{"formula": "C11H16O5", "sg": "P-1, #2", "xc": "r2SCAN+rVV10", "volume per atom [Å³ per atom]": 8.1}
{"formula": "YMoN3", "sg": "P2_1/m, #11", "xc": "r²SCAN", "volume per atom [Å³ per atom]": 15.5}
{"formula": "RbAgSeCl6", "sg": "P312, #149", "xc": "r2SCAN+rVV10", "volume per atom [Å³ per atom]": 30.3}
{"formula": "Rb3LaU2S6", "sg": "C2/m", "xc": "r2SCAN+rVV10", "volume per atom [Å³ per atom]": 29.2}
{"formula": "Y2MgSnO6", "sg": "R3, #146", "xc": "r²SCAN", "volume per atom [Å³ per atom]": 12.5}
{"formula": "LiMn2(PO4)2·2H2O", "sg": "P1, #1", "xc": "r2SCAN+U", "volume per atom [Å³ per atom]": 9.9}
{"formula": "ScCuAu2", "sg": "Pmmn, #59", "xc": "r²SCAN", "volume per atom [Å³ per atom]": 16.7}
{"formula": "Cs2Pd4U6S17", "sg": "P4/mnc", "xc": "r²SCAN", "volume per atom [Å³ per atom]": 24.5}
{"formula": "CeMnPuO6", "sg": "P4_2nm, #102", "xc": "r2SCAN+U", "volume per atom [Å³ per atom]": 13.9}
{"formula": "La3PuO7", "sg": "Cmcm, #63", "xc": "r²SCAN", "volume per atom [Å³ per atom]": 16.1}
{"formula": "TlNpNbO6", "sg": "P-31c, #163", "xc": "r2SCAN+U", "volume per atom [Å³ per atom]": 17.6}
{"formula": "Mg2SnF6", "sg": "P-31m, #162", "xc": "r²SCAN", "volume per atom [Å³ per atom]": 13.5}
{"formula": "TlAl2Br8", "sg": "C2/m, #12", "xc": "r2SCAN+rVV10", "volume per atom [Å³ per atom]": 33.0}
{"formula": "MnNi14Ga", "sg": "Amm2", "xc": "r²SCAN", "volume per atom [Å³ per atom]": 10.9}
{"formula": "Ni2IrPd", "sg": "P4/mmm, #123", "xc": "r²SCAN", "volume per atom [Å³ per atom]": 12.7}
{"formula": "HfNb2Mo", "sg": "Immm, #71", "xc": "r²SCAN", "volume per atom [Å³ per atom]": 18.2}
{"formula": "Sr2Rh5Ge4", "sg": "Fmmm", "xc": "r²SCAN", "volume per atom [Å³ per atom]": 18.9}
{"formula": "LaHfCuAs3", "sg": "P2_1/m, #11", "xc": "r²SCAN", "volume per atom [Å³ per atom]": 22.5}
{"formula": "Pd3PtCu", "sg": "P21/m", "xc": "r²SCAN", "volume per atom [Å³ per atom]": 14.5}
{"formula": "Tl3Tb2HoTe6", "sg": "C2/m, #12", "xc": "r2SCAN+rVV10", "volume per atom [Å³ per atom]": 34.0}
{"formula": "ordered TiIn0.5Al0.5", "sg": "Pmmn, #59", "xc": "r²SCAN", "volume per atom [Å³ per atom]": 17.8}
{"formula": "Y6FeIn2", "sg": "P-62m, #189", "xc": "r²SCAN", "volume per atom [Å³ per atom]": 28.1}
{"formula": "Rb3TbDy2O6", "sg": "C2/m, #12", "xc": "r²SCAN", "volume per atom [Å³ per atom]": 17.1}
{"formula": "CuP3O8", "sg": "C2/m, #12", "xc": "r²SCAN", "volume per atom [Å³ per atom]": 12.2}
{"formula": "SrPdCu2Ga", "sg": "Imm2, #44", "xc": "r²SCAN", "volume per atom [Å³ per atom]": 18.7}
{"formula": "Ca6PN2I3", "sg": "C2/m, #12", "xc": "r2SCAN+rVV10", "volume per atom [Å³ per atom]": 24.6}
{"formula": "Ag2CoF5", "sg": "Pbam, #55", "xc": "r2SCAN+U+rVV10", "volume per atom [Å³ per atom]": 12.1}
{"formula": "La2Pd2Al", "sg": "Immm", "xc": "r²SCAN", "volume per atom [Å³ per atom]": 23.3}
{"formula": "half-Heusler HoAuPb", "xc": "r²SCAN", "volume per atom [Å³ per atom]": 25.7, "expt.": "volume 25.27 Å³/atom (diffraction)"}
{"formula": "Co7Al3", "sg": "C2/m, #12", "xc": "r²SCAN", "volume per atom [Å³ per atom]": 11.4}
{"formula": "TlCaMnCl5", "sg": "C2/c, #15", "xc": "r2SCAN+U+rVV10", "volume per atom [Å³ per atom]": 29.2}
{"formula": "Hf4Ir2In5", "sg": "P2/m", "xc": "r²SCAN", "volume per atom [Å³ per atom]": 20.9}